Simulation summary

[PBEsol] MgZnGeSe4 (space group I-4, tetragonal): volume = 25.4 Å³ per atom
[PET-OMat-S (machine-learned potential)] SrPt3Al2 (space group P6/mmm, hexagonal): volume = 18.6 Å³ per atom [experiment: volume 18.02 Å³/atom (293 K, diffraction)]
[PBEsol] TiTa2Ru3 (space group P4/mmm, tetragonal): formation energy = -0.45 eV per atom
[r2SCAN] Ti2AlN MAX phase, -1% (0001) biaxial strain: density of states within about 0.2 eV of the Fermi level = 0.448 states/eV per atom, energy relative to the unstrained cell = 3.009 meV/atom, mean in-plane stress, positive in tension = -3.723 GPa